Simulation summary

Compound & Space group & Case & Theory & Volume [Å³ per atom] & experiment \\
\hline
WTiO4 (tungsten titanium oxide) & Cmmm & (001)-plane biaxial strain: +0.75% & PBE & 11 & - \\
V2Se5 & Pbam & - & PET-OMat-S (machine-learned potential) & 24 & - \\
intermetallic Mn3Pt & P6_3/mmc & - & PET-OMat-S (machine-learned potential) & 12 & Mn3Pt (Pm-3m): volume = 14.08 Å³/atom (diffraction) \\
BiGaO3 & C2/m & - & PBEsol & 14 & - \\
KCr3O8 (potassium chromium oxide) & C2/m & uniaxial [001] strain of +1% & CHGNet 0.3.0 (machine-learned potential) & 16 & unstrained KCr3O8 (C2/m): volume = 14.89 Å³/atom (diffraction) \\
Li5Cl4Br & Immm & - & PBEsol & 17 & - \\
Ti2Mo4Co7 & R3m & - & PBEsol & 12 & - \\
copper & Fm-3m & (110)-plane biaxial strain: +3% & GFN1-xTB (tight binding) & 14 & unstrained Cu (Fm-3m): volume = 11.81 Å³/atom (diffraction) \\
VNbN2 (vanadium niobium nitride) & P-6m2 & - & PBE & 10 & - \\
PtNi3GeSi3 & Pm & - & PBEsol & 13 & - \\
intermetallic MnZn & Pm-3m & (110)-plane biaxial strain: +2% & PET-OMat-S (machine-learned potential) & 14 & unstrained MnZn (Pm-3m): volume = 14.47 Å³/atom (diffraction) \\
Ta4NbP5 (tantalum niobium phosphide) & P-6m2 & - & PET-MAD-S 1.6 (machine-learned potential) & 16 & - \\
GeSi2O6 & C222 & uniaxial [010] strain of +1% & PBEsol & 15 & - \\
Ag3CdNiSe4 (silver cadmium nickel selenide) & P-43m & NSP calculation & LAK & 26 & - \\
CdZn4SeTe4 & R-3m & - & r²SCAN & 23 & - \\
Ca3V2O7 (calcium vanadium oxide) & Cmc2_1 & - & PBE+U & 12 & - \\